r2SCAN predicts that 4H-SiC, doped with 10^18 cm⁻³ Al, grown at 1700 °C with anion share 1 (remark: in holes, at the solubility limit) has a log10 of the doping limit per cubic centimeter of 19.73.
r2SCAN+rVV10 gives PtSiTh (I4<sub>1</sub>md) a calculated energy gap of 0.00 eV.
r2SCAN+rVV10 predicts that I<sub>6</sub>Rb<sub>2</sub>Ti (Fm-3m) has a V/N of 39.9 Å³/atom.
PBEsol against the same mixture predicts that Ni<sub>2</sub>Sb (Pnma) (compare: mixture) has an E(compound) − E(competing-phase mixture) in PBEsol of 100 meV/atom.
r²SCAN predicts that a (001)-oriented P<sub>2</sub>Pd<sub>2</sub>Rb surface (P4/mmm) has a WF of 1.70 eV.
r²SCAN gives the (01-12) surface of PbMgF6 (R-3) an adsorption energy of CO calculated with this run's functional of -0.51 eV.
r2SCAN+rVV10 gives TlYO2Br2 (Pmmn) an enthalpy of formation of -1.93 eV per atom.
TASK gives N<sub>3</sub>WY (R3c) a calculated direct–fundamental bandgap difference (TASK) of 0.08 eV.
r²SCAN predicts that Cu<sub>4</sub>LuRh (F-43m) has a net spin moment of 0.00 Bohr magnetons per atom.
r2SCAN+rVV10 gives BaCdO2 (Pnma) a calculated energy gap of 1.45 eV.
When SSn (Pnma) is measured, the volume is 24.54 Å³/atom (diffraction). r²SCAN predicts that orthorhombic SSn (Pnma) has a V/N of 25.5 Å³/atom.
r2SCAN+rVV10 predicts that Te<sub>3</sub>Ti (P2<sub>1</sub>/m) has a V/N of 27.4 Å³/atom.
r2SCAN (Freysoldt) predicts that threefold vacancy beside La and Sr in polar HfO2 at Δμ(O) = −2 eV (remark: Fermi level 2 eV below the conduction edge) has a formation energy E<sub>f</sub> of 2.04 eV.
r2SCAN+rVV10 predicts that a (331)-oriented vacancy-ordered double perovskite Cl<sub>6</sub>Cs<sub>2</sub>Sn surface has a surface energy σ of 0.20 J/m².
optB86b-vdW gives Al<sub>3</sub>Ga<sub>2</sub>Ge<sub>3</sub>Te<sub>4</sub> (Pmn2<sub>1</sub>) an exfoliation energy (E<sub>exf</sub>) of 21.2 meV Å⁻².
PBEsol, with faces that PET-OMat relaxed and DFT didn't gives F<sub>6</sub>GaTl (R-3) an E<sub>f</sub> of a 5 nm particle (ML-relaxed slabs, no DFT relaxation) of -2.146 eV per atom.
learned potential, on a structure that it relaxed and DFT didn't predicts that a (10-1)-oriented CrFeP<sub>2</sub> surface (P2<sub>1</sub>/m) has a C adsorption energy from a machine-learned potential (structure relaxed with the same potential) of 2.86 eV, an O adsorption energy from a machine-learned potential (structure relaxed with the same potential) of -0.44 eV and an E<sub>ads</sub>(C) − E<sub>ads</sub>(O) (MLIP relaxation and energies) of 3.29 eV.
GGA-PBE gives a (0001)-oriented CuSr surface (P6<sub>3</sub>/mmc) a WF of 2.69 eV.
In the lab, BeO4S (I-4) shows a formation enthalpy of -2.0818 eV/atom (α, 298 K). r²SCAN gives alpha-BeO<sub>4</sub>S an enthalpy of formation of -1.98 eV per atom.
r2SCAN gives ZnO containing 10^15 Li atoms/cm³, grown at 800 °C and anion richness 1 (0 = anion-poor, 1 = anion-rich) a Fermi level at room temperature of 0.294 eV, an acceptor ionization energy of 0.234 eV, a decimal logarithm of the solubility in atoms per cubic centimetre of 20.65 and a thermodynamic supersaturation of -1.77 eV.
HSE (33% exact exchange) defect and phase energies in mass action gives ZnTe with 11% ZnSe, doped with 10^17.3 cm⁻³ Li, grown at 1000 °C with anion share 0.8 a decimal logarithm of the solubility in atoms per cubic centimetre of 20.46 and a thermodynamic supersaturation of -0.965 eV.
When Pt2Si (I4/mmm) is measured, the work function is 5.6 eV (approximate mid-value of reported values). r²SCAN gives a (210)-oriented Pt<sub>2</sub>Si surface (Pnma) a WF of 5.31 eV.
r²SCAN predicts that Si: the Si(001) surface with 1 Cl, 3 Ge and 2 Si added, structure e6d4f8 has a relative energy (starting structure = 0) of -0.28 eV.
r2SCAN+rVV10 gives BBiO<sub>3</sub>Ra<sub>3</sub> (Pmn2<sub>1</sub>) an enthalpy of formation of -2.32 eV per atom.